Lattice constant a, by material and method

NiAs-type RhBi (P63/mmc)
- calculated, PBEsol: 4.114 Å
- calculated, r2SCAN: 4.131 Å
- calculated, PBE: 4.177 Å
- experiment: 4.089 Å (NiAs type, 293 K)

BaAu5 (P6/mmm)
- calculated, PBEsol: 5.716 Å
- calculated, r2SCAN: 5.827 Å
- calculated, LDA: 5.676 Å
- experiment: 5.69 Å (CaZn5 type)

Rb2CdF4 (I4/mmm)
- calculated, HSE06: 4.447 Å
- calculated, r2SCAN: 4.41 Å
- experiment: 4.414 Å (K2NiF4 type)

Cs2SiF6 (Fm-3m)
- calculated, PBEsol: 8.835 Å
- calculated, r2SCAN: 8.885 Å
- calculated, PBE: 9.063 Å
- calculated, HSE06: 8.991 Å
- experiment: 8.89 Å

C15 NpIr2
- calculated, PBEsol: 7.45 Å
- experiment: 7.483 Å (diffraction)
- experiment: 7.509 Å (diffraction)

CoNb3S6 (P6322)
- calculated, PBEsol: 5.682 Å
- calculated, r2SCAN: 5.76 Å
- experiment: 5.768 Å (ordered 2s-NbS2 superstructure, X-ray powder diffraction)
- experiment: 5.749 Å (powder neutron diffraction)

defect chalcopyrite HgAl2Te4
- calculated, PBEsol: 6.129 Å
- calculated, r2SCAN: 6.23 Å
- experiment: 6.004 Å (defect chalcopyrite (uncertain), 298 K)
- experiment: 6 Å
- experiment: 5.992 Å (chalcopyrite type, tetragonal)

Li2Pt3B (P4332)
- calculated, r2SCAN: 6.788 Å
- calculated, r2SCANh: 6.774 Å
- calculated, PBE: 6.831 Å
- calculated, PBE0: 6.781 Å
- calculated, LDA: 6.702 Å
- calculated, vdW-DF-cx: 6.784 Å
- calculated, MS2: 6.743 Å
- calculated, PBEsol: 6.755 Å
- experiment: 6.755 Å (filled β-Mn type)